Within PBE, a two-dimensional structure of BiGeSbSe4 (remark: doubtful) is found to have an ionization energy of 5.5 eV.
Within vdW-DF-cx, HfSiCSn (Pmm2) (on the lattice of PbSiCSn) is found to have a density of electronic states g(E) within roughly 0.2 eV on either side of the Fermi level of 0.718 states/eV per atom and an average band velocity magnitude at E_F of 3.384 10⁵ m/s.
Within PBE+U, AgV6O15F (Amm2) is found to have a maximum spin magnetic moment on a single atom of 0.380 μ_B.
tetragonal C5Mo2NbZr2 (I4/mmm, No. 139) was studied in PET-MAD-S 1.6 (machine-learned potential), where its volume equals 12 Å³ per atom.
orthorhombic Hf3N4Ti (Cmmm, No. 65) (-1% (100) biaxial strain) was studied in MACE-MPA-0 (machine-learned potential), where its elastic strain energy equals 3.441 meV atom⁻¹ and its average in-plane stress (tensile positive) equals -4.980 GPa.
trigonal AgI2K (P-3m1, No. 164) was studied in HSE06@PBE, where its calculated energy gap equals 3.3 eV.
orthorhombic C5HfTa2V2 (Immm, No. 71) was studied in r²SCAN, where its unit-cell parameter a equals 3.105 Å, its unit-cell parameter b equals 4.410 Å, its unit-cell edge length c equals 15.44 Å, its calculated density equals 11.03 g cm⁻³, its mean nearest-neighbour distance equals 2.145 Å and its minimum distance from Ta to its nearest neighbors equals 2.167 Å.
spinel CdIn2O4 (Fd-3m) (+2.25% biaxial strain in the (110) plane, other dimensions held) was studied in PBE, where its mean nearest-neighbour distance equals 2.239 Å, its minimum distance from In to its nearest neighbors equals 2.230 Å and its distance from indium to the furthest atom in its first coordination sphere equals 2.248 Å.
Experimentally, SnO2 (P42/mnm) has a band gap of 3.5 eV (n-type electrode). Within HSE06, SnO2 (P42/nmc) is found to have a calculated energy gap of 2.4 eV.
Within PBE, monoclinic O8Si3Sn (C2, No. 5) is found to have a conduction-band effective mass of 0.80 mₑ.
When LiNbO3 (R3c) is measured, the C44 is 60 GPa (single crystal, constant field), the Poisson's ratio is 0.25, the longitudinal speed of sound is 6570 m/s, the transverse speed of sound is 3.57 km/s and the Debye temperature is 583 K (4 to 10 K, calorimetric, niobium-rich crystal, heat capacity). Within WC, ferroelectric LiNbO3 (R3c) is found to have a C44 of 60.21 GPa, a VRH Poisson's ratio of 0.258, a polycrystalline longitudinal elastic wave velocity v_l of 6.638 km s⁻¹, a shear sound speed (polycrystalline) of 3.792 km s⁻¹ and a θ_D from elastic constants of 570.5 K.
W2S3Te (P3m1) was studied in optB88-vdW (remark: doubtful: it includes the strain energy of another functional's geometry), where its enthalpy of formation equals -0.7 eV atom⁻¹.
rhombohedral C5Nb3WZr (R3m, No. 160) was studied in PBEsol, where its calculated density equals 9.146 g cm⁻³, its mean nearest-neighbour distance equals 2.216 Å, its unit-cell parameter a equals 3.161 Å, its unit-cell edge length c equals 38.65 Å and its average distance from the Zr site to its 6 nearest neighbors equals 2.300 Å.
trigonal AlAu2Co (P3m1, No. 156) (external pressure of 2.5 GPa) was studied in SCAN, where its density of electronic states g(E) within roughly 0.2 eV on either side of the Fermi level equals 0.452 states/eV per atom, its average band velocity magnitude at E_F equals 4.780 10⁵ m/s, its spin polarization near E_F equals -26.64 % and its maximum spin magnetic moment on a single atom equals 1.550 μ_B.
rhombohedral AuC2MnO6 (R-3, No. 148) was studied in LDA, where its calculated density equals 6.053 g cm⁻³, its mean nearest-neighbour distance equals 1.469 Å, its unit-cell parameter a equals 4.741 Å, its unit-cell edge length c equals 15.72 Å and its average distance from the Mn site to its 6 nearest neighbors equals 1.993 Å.
Measurements on OZn (Fm-3m) find a = 4.28 Å (rock-salt (NaCl), metastable, retained after pressure release, energy-dispersive X-ray diffraction). B1 OZn was studied in PBEsol, where its mean nearest-neighbour distance equals 2.137 Å, its unit-cell parameter a equals 4.274 Å and its average distance from the Zn site to its 6 nearest neighbors equals 2.137 Å.
trigonal AlGa3N4 (P3m1, No. 156) was studied in PBEsol, where its θ_D from elastic constants equals 664.7 K.
trigonal As7Ga8P (P3m1, No. 156) (-0.8% (0001) biaxial strain) was studied in GFN1-xTB (tight binding), where its volume equals 24 Å³ per atom.
tetragonal O6RuSr2Ti (P4/mmm, No. 123) was studied in r²SCAN (remark: doubtful: it includes the strain energy of another functional's geometry), where its enthalpy of formation equals -2.8 eV atom⁻¹.
hexagonal diamond Si (biaxially strained by -2.25% in the (0001) plane, cell otherwise fixed) was studied in modified Tersoff (force field), where its lowest zone-centre optic mode frequency (negative when imaginary) equals 187.7 cm⁻¹.
Within MACE-MPA-0 (machine-learned potential), CeYIr6B4 (P6/mmm) is found to have a bulk modulus B_0 of 247 GPa.
Within PBE, monoclinic Al2Cu (C2/m, No. 12) is found to have a density of electronic states g(E) within roughly 0.2 eV on either side of the Fermi level of 0.287 states/eV per atom.
Within MACE-MPA-0 (machine-learned potential), rhombohedral PbS2Sn (R3m, No. 160) is found to have a volume of 36 Å³ per atom.
In the lab, InSb (F-43m) shows a density of 5.78 g/cm³ (300 K) and a = 6.479 Å (zincblende). zinc-blende InSb (F-43m) was studied in PBEsol, where its calculated density equals 5.666 g cm⁻³, its mean nearest-neighbour distance equals 2.824 Å, its unit-cell parameter a equals 6.521 Å and its average distance from the In site to its 4 nearest neighbors equals 2.824 Å.
Within PBEsol+U, RbLuTi2O6 (Amm2) is found to have a hole conductivity effective mass (directional harmonic mean) of 1.433 mₑ.
monoclinic Ge4N4OS (Cm, No. 8) (ε = +2% along [010], all other strain components zero) was studied in PBE+D3, where its conduction-band effective mass equals 0.29 mₑ.
HfTa2C3 (I4/mmm) was studied in r²SCAN, where its enthalpy of formation equals -0.9 eV atom⁻¹.
Within PBE, trigonal Hg2S2SeZn (P3m1, No. 156) (remark: doubtful) is found to have a C44 of 16.63 GPa, a VRH Poisson's ratio of 0.352, a polycrystalline longitudinal elastic wave velocity v_l of 3.345 km s⁻¹, a shear sound speed (polycrystalline) of 1.598 km s⁻¹ and a θ_D from elastic constants of 181.1 K.
Within WC, ZrGe2N4 (R3m) (-1.5% uniaxial strain along [0001]) is found to have a conduction-band effective mass of 0.16 mₑ.
Within PBE+D3, rhombohedral AuGaTe2 (R-3m, No. 166) is found to have a volume of 24 Å³ per atom.
When Nb (Im-3m) is measured, the longitudinal speed of sound is 5.06 km/s, the transverse speed of sound is 2092 m/s (293 K) and the Debye temperature is 275 K (compiled low-temperature limit). Nb (Im-3m) was studied in MEAM (force field), where its polycrystalline longitudinal elastic wave velocity v_l equals 5.018 km s⁻¹, its shear sound speed (polycrystalline) equals 1.931 km s⁻¹ and its θ_D from elastic constants equals 248.8 K.
orthorhombic MgO4Zn3 (Pmm2, No. 25) was studied in PBE, where its volume equals 12 Å³ per atom.